{"formula": "Fe3P", "sg": "I-4", "case": "+1% uniaxial strain along [001], other dimensions held", "xc": "DFT-PBEsol", "density of states within about 0.4 eV of the Fermi level [states/eV per atom]": 0.967, "spin polarisation near the Fermi level [%]": -23.69, "largest spin moment on one atom [μB]": 2.078, "energy relative to the unstrained cell [meV/atom]": 1.211, "uniaxial stress, positive in tension [GPa]": 3.400, "experiment": "unstrained Fe3P (I-4): ordered moment 2.12 μB (for Fe, neutron diffraction)"}
{"formula": "SnHf3O8", "sg": "P-4m2, no. 115", "xc": "SCAN", "calculated smallest direct gap [eV]": 3.266}
{"formula": "Ga3PAs2", "sg": "Imm2, no. 44", "xc": "PBEsol+D3(BJ)", "calculated smallest direct gap [eV]": 1.062}
{"formula": "ordered ReS1.5Te0.5", "sg": "Imm2, no. 44", "xc": "optB88-vdW", "remark": "doubtful: it includes the strain energy of another functional's geometry", "formation energy [eV/atom]": -0.27}
{"formula": "hexagonal close-packed Re", "xc": "DFT-PBE", "lattice constant a [Å]": 2.773, "lattice constant c [Å]": 4.480, "density [g/cm³]": 20.73, "mean distance to the nearest neighbour [Å]": 2.753, "shortest distance from Re to its first shell of neighbours [Å]": 2.753, "longest distance from Re to its first shell of neighbours [Å]": 2.773, "experiment": "a = 2.761 Å (hcp, 300 K), density 21.02 g/cm³ (given as specific gravity)"}
{"formula": "ZnLi2OSe", "sg": "P4/mmm, no. 123", "case": "-1.2% uniaxial strain along [100]", "xc": "MACE-MPA-0 (machine-learned potential)", "lowest optical phonon at the zone centre (negative if imaginary) [cm⁻¹]": -87.43}
{"formula": "ordered MnS0.5Se0.5", "sg": "C2/m, no. 12", "case": "+1.6% uniaxial strain along [001]", "xc": "DFT-HSE06", "largest spin moment on one atom [μB]": 4.393}
{"formula": "Bi4O4SeTe", "sg": "C2/m, no. 12", "case": "+1.5% uniaxial strain along [001]", "xc": "DFT-PBE", "longest distance from O to its first shell of neighbours [Å]": 2.403, "mean transverse strain [%]": -0.466}
{"formula": "TlSe-type TlInS2", "sg": "I4/mcm", "case": "+1.5% shear strain between [001] and [100]", "xc": "DFT-PBEsol", "calculated smallest direct gap [eV]": 0.651, "experiment": "unstrained TlInS2 (layered, C2/c): smallest direct gap 2.58 eV (10 K, absorption and reflection spectroscopy)"}
{"formula": "SnP2", "sg": "P21/m, no. 11", "xc": "DFT (LDA)", "volume [Å³/atom]": 21.3}
{"formula": "VO", "sg": "I4/mmm, no. 139", "xc": "DFT-PBE", "density of states within about 0.4 eV of the Fermi level [states/eV per atom]": 0.571, "largest spin moment on one atom [μB]": 1.749}
{"formula": "Ti3SrBa2O9", "sg": "Pmm2, no. 25", "xc": "DFT-PBE", "remark": "doubtful: the cell's symmetry or starting geometry may have kept it from a lower structure", "hole mass (harmonic mean over directions) [m_e]": 1.268}